Sb4SeTe5 (P-1, triclinic), neutral point defect Se(Te) (site 1 of 3), 30-atom cell, from the pure elements
functional: rev-vdW-DF2
formation energy: -0.1 eV

Cd3SSeTe (P3m1, trigonal), point defect In(Cd) (site 6 of 6), 1 in 18
functional: LDA
remark: doubtful: the moment doesn't fit the electron count, so bands are partly filled on this k-mesh
net spin moment of the cell: 0.580 μB
largest spin moment on one atom: 0.148 μB

InAlZnSe4 (I-4, tetragonal)
functional: r²SCAN
lattice constant a: 5.592 Å
lattice constant c: 11.51 Å

zinc silicon nitride (ZnSiN2) (R3m, rhombohedral), (11-20) face, 9.2 Å film
functional: LDA
electron affinity: 4.3 eV

GeBiSbTe4, Sn substituting for Sb in a sheet, 1 in 4
functional: GGA-PBEsol
lattice constant a: 4.217 Å
height between the outermost atoms: 10.99 Å
mean distance from the doped site to its 6 nearest neighbours: 3.075 Å
change in area per atom: -0.006 %

lanthanum copper oxyselenide (LaCuOSe) (P4/nmm, tetragonal), (100) face, 4.0 Å film
functional: GGA-PBEsol
surface energy: 0.7 J/m²

AlAg3Cu2 (P2/m, monoclinic)
functional: PET-MAD-S 1.6 (machine-learned potential)
bulk modulus: 103 GPa

BiSbSeTe2 (R3m, rhombohedral)
functional: PET-OMat-S+D3(BJ) (machine-learned potential)
volume: 31 Å³ per atom

caesium hexafluorosilicate (Cs2SiF6) (Fm-3m, cubic), (110) face, 9.4 Å film
functional: MS2
calculated band gap: 7.0 eV

Nb2SrBa3O9 (P-3m1, trigonal), point defect Mo(Nb), 1 in 4
functional: GGA-PBE
substitution energy: 3.0 eV

(100) NiIrGe2 surface (Pmn21, orthorhombic), 5.4 Å film
functional: GGA-PBE
surface energy: 1.5 J/m²

KBe2BO3F2 (R32), Cl substituting for O, 1 in 12
functional: HSE06@PBE
calculated widest gap near the Fermi level: 3.834 eV
calculated gap between filled and empty levels: 2.827 eV
net spin moment of the cell: 1 μB
largest spin moment on one atom: 0.118 μB
experimental value: undoped KBe2BO3F2 (R32): optical gap 9.7 eV (7 K, lowest)

Al2Ga2AsSb3 (R3m, rhombohedral), point defect Cd(Al) (site 1 of 2), 1 in 8
functional: LDA
density of states within about 0.4 eV of the Fermi level: 0.123 states/eV per atom

(10-10) Cu5W surface (P6322, hexagonal), 7.7 Å film
functional: GGA-PBEsol
mean distance to the nearest neighbour: 2.455 Å
distance between the film's outermost nuclei: 6.534 Å
shortest distance between two atoms: 2.429 Å

titanium orthosilicate (TiSiO4) (Cmmm, orthorhombic), (010) face, 9.5 Å film
functional: MACE-MPA-0 (machine-learned potential)
surface energy: 0.9 J/m²

2H graphite (carbon), neutral point defect V(C) (site 2 of 2), 36-atom cell
functional: GGA-PBE
remark: doubtful: the moment doesn't fit the electron count, so bands are partly filled on this k-mesh
net spin moment of the cell: 1.561 μB
largest spin moment on one atom: 0.160 μB

Ge11AsSi4 (Cm, monoclinic), middle pair
functional: GGA-PBEsol
shortest distance between the two As atoms: 4.584 Å

MoWS3Te (P3m1, trigonal), point defect Bi(W) (next to 3 S and 3 Te), 1 in 6
functional: PBE+D3(BJ)
lattice constant a: 3.255 Å
lattice constant c: 25.27 Å
mean distance from the doped site to its 6 nearest neighbours: 2.898 Å
change in volume per atom: 2.819 %

(100) CuAl2 surface (C2/m, monoclinic), 8.0 Å film
functional: GGA-PBEsol
mean distance to the nearest neighbour: 2.542 Å
distance between the film's outermost nuclei: 6.931 Å
shortest distance between two atoms: 2.476 Å

Mo2W2Nb (Fmm2, orthorhombic)
functional: PET-OMat-S (machine-learned potential)
lowest optical phonon at the zone centre (negative if imaginary): 74.53 cm⁻¹

zirconium trisulphide (ZrS3) (P21/m, monoclinic), vanadium dopant on a Zr site, under +2% of biaxial strain in the (001) plane, 12.5% V
functional: LDA
net spin moment of the cell: 1 μB
largest spin moment on one atom: 1.319 μB

zinc-blende SiGe
functional: PET-OMat-S (machine-learned potential)
bulk modulus: 73 GPa

Ge5C (I-4m2, tetragonal), neutral point defect V(Ge) (site 2 of 3), 30-atom cell
functional: PW91
density of states within about 0.4 eV of the Fermi level: 0.127 states/eV per atom

InAlGa2O6 (R3, rhombohedral)
functional: GGA-PBE
remark: doubtful: it includes the strain energy of another functional's geometry
energy of mixing from GaAlO3 and GaInO3 in the R32 structure: 3.944 meV/atom